1. TiTe2 (titanium(IV) telluride), freestanding sheet: DFT (LDA) (remark: doubtful: it includes the strain energy of another functional's geometry) energy of formation -0.63 eV/atom
2. ordered ZnSe0.5Te0.5 (P3m1, trigonal): PET-OMat-S (machine-learned potential) elastic constant C44 18.79 GPa, highest zone-centre vibration of the computed cell 196.5 cm⁻¹, Poisson's ratio (Hill average) 0.292, longitudinal speed of sound in a polycrystal 3.817 km/s, transverse speed of sound in a polycrystal 2.070 km/s, elastic Debye temperature 230.4 K
3. ordered AlSb0.5As0.5 (P-4m2, tetragonal), periodic 1/1 multilayer: DFT-PBE (remark: doubtful) static permittivity 13.1
4. CaMg2Sb2 (P-3m1, trigonal): DFT-r2SCAN lattice constant a 4.663 Å, lattice constant c 7.576 Å, density 3.867 g/cm³, mean distance to the nearest neighbour 2.934 Å, mean distance from Sb to its 7 nearest neighbours 3.041 Å; vs observed: a = 4.66, c = 7.58 Å (diffraction), density 3.95 g/cm³ (Al2CaSi2 type, direct density measurement)
5. AlBSb2 (P-4m2, tetragonal): PBE+D3(BJ) volume 23.4 Å³/atom
6. VTe2 (vanadium(IV) telluride), freestanding sheet, bilayer, parallel stacking, Te over V: DFT (LDA) net moment 0.00 μB/atom
7. Al3SbAs2 (P3m1, trigonal): DFT-PBE energy of formation -0.34 eV/atom
8. Mg3O2Se (P-3m1): LDA (VWN) calculated band gap 0.00 eV
9. ordered Hf0.5Zr0.5TiN (Pm, monoclinic), periodic 1/1 multilayer: DFT-PBE density 7.686 g/cm³, mean distance to the nearest neighbour 2.150 Å, lattice constant a 5.157 Å, lattice constant b 3.165 Å, lattice constant c 5.209 Å, β of the conventional cell 90.29 °
10. VS2 (vanadium(IV) sulfide), freestanding sheet, 180°-twisted bilayer with S in the hollow position: DFT-HSE06 net moment 0.33 μB/atom
11. Mg3Zn3S2Se4 (P-4m2, tetragonal), periodic 1/1 multilayer: PET-OMat-S (machine-learned potential) volume 24.0 Å³/atom
12. Be2YNbGe2 (P-3m1): DFT-r2SCAN volume 15.5 Å³/atom
13. ordered HgSi0.5Ge0.5N2 (P3m1, trigonal), periodic 2/2 multilayer: DFT-PBEsol (remark: doubtful) mean distance from Ge to its nearest neighbour 1.751 Å
14. WMoSe2S2 (P3m1), 4 + 4 superlattice: PBE+D3(BJ) volume 18.5 Å³/atom
15. PtTe, sheet, two layers, turned 180°, Te over Pt: rev-vdW-DF2 lattice constant a 3.966 Å, mean distance to the nearest neighbour 2.636 Å, height between the outermost atoms 11.10 Å, spacing of the two layers' centres 7.044 Å
16. Li2Mg2BiAs (Pmm2, orthorhombic), periodic 3/3 multilayer: DFT-PBE (remark: doubtful: it includes the strain energy of another functional's geometry) energy of formation -0.51 eV/atom